With DFT-r2SCAN, we obtain for an isolated sheet of Se2Ta (in-plane εxx = εyy = -1%) an electronic DOS in a window of about ±0.2 eV centered on the Fermi energy of 0.763 states/eV per atom, a strain energy per atom of 3.264 meV per atom and a mean in-plane 2D stress (positive = tensile) of -1.484 N/m.

With PET-OMat-S (machine-learned potential), we obtain for AlGaO3 (Cm, monoclinic) ((001) in-plane biaxial strain of -1.5%) a strain energy per atom of 5.057 meV per atom and an average in-plane normal stress (+ tensile, − compressive) of -5.243 GPa.

Calculations on Cl2Mg (Pnnm, orthorhombic) with SCAN yield a V/N of 21.3 A^3/atom. In experiments on Cl2Mg (P-3m1), the volume is 22.68 Å³/atom (diffraction).

Calculations on an isolated sheet of Hf2S8SnTi with DFT-PBEsol (remark: doubtful: the differences between the cells may be largely numerical noise or rounding) yield an electron effective mass of 0.34 m0.

Calculations on CaCuO12V4 (P-1, triclinic) ((001) in-plane biaxial strain of +0.75%) with DFT-PBE yield a length of lattice vector a of 5.467 Å, a unit-cell parameter b of 7.062 Å, a unit-cell parameter c of 7.233 Å, a D_calc of 3.264 g/cc, an average nearest-neighbor distance of 1.765 Å and a shortest bond length from O to its first coordination sphere of 1.634 Å.

Calculations on BiFe2O6Ti (R3, rhombohedral) with WC (remark: doubtful: it includes the strain energy of another functional's geometry) yield a formation energy from the elements of -1.72 eV/atom.

Calculations on a sheet of Na2H6SnSe6 with PBEsol+D3(BJ) yield a calculated electronic band gap of 1.95 eV.

Calculations on IPZn2 (P3m1, trigonal) with MACE-MPA-0+D3(BJ) (machine-learned potential) yield a formation energy from the elements of -0.37 eV/atom.

Calculations on 3R graphite (C) ((0001) in-plane biaxial strain of -2%) with DFT (LDA) yield a V/N of 8.0 A^3/atom. Measurements on unstrained C (R-3m) find a volume of 8.74 Å³/atom (diffraction).

Calculations on AsCd2Cl (P3m1, trigonal) (+2% [0001] uniaxial strain) with DFT-PBEsol yield a V/N of 29.1 A^3/atom.

With rigid-ion Morse (force field), we obtain for Ba2O9Sn3Sr (Cmmm, orthorhombic) a B0 of 154 GPa.

Calculations on Hf3O8W (Cmmm, orthorhombic) with DFT-PBE yield a D_calc of 9.345 g/cc, an average nearest-neighbor distance of 2.054 Å, a length of lattice vector a of 6.843 Å, a unit-cell parameter b of 6.926 Å, a unit-cell parameter c of 6.353 Å and an average Hf-site bond length (6 nearest neighbors) of 2.106 Å.

With RPBE, we obtain for Ti (Fm-3m) an electronic DOS in a window of about ±0.2 eV centered on the Fermi energy of 1.763 states/eV per atom, an average Fermi velocity of 3.250 10⁵ m/s, a G_VRH of 37.33 GPa, a Young's modulus (Voigt–Reuss–Hill average) of 99.99 GPa, an elastic stiffness constant C11 of 128.2 GPa and an elastic stiffness constant C12 of 91.47 GPa. Measurements on Ti (α (hcp), P63/mmc) find a shear modulus of 45.6 GPa (293 K). Measurements on Ti (α, hcp, P63/mmc) find a Young's modulus of 116 GPa (annealed).

Calculations on CrMo2N6W3 (C2/m, monoclinic) ((001) in-plane biaxial strain of +1.2%) with DFT-PBE yield an electronic DOS in a window of about ±0.4 eV centered on the Fermi energy of 0.467 states/eV per atom, a spin polarization near the Fermi level of 12.74 %, a maximum atom-resolved spin moment of 2.077 μB, a strain energy per atom of 5.993 meV per atom and an average in-plane normal stress (+ tensile, − compressive) of 8.041 GPa.

With DFT (LDA), we obtain for NbW (Cmmm) an electronic DOS in a window of about ±0.2 eV centered on the Fermi energy of 0.634 states/eV per atom and an average Fermi velocity of 7.429 10⁵ m/s.

With PBE+D3(BJ), we obtain for I2InNbP2 (P2/m, monoclinic) a formation energy from the elements of -0.13 eV/atom.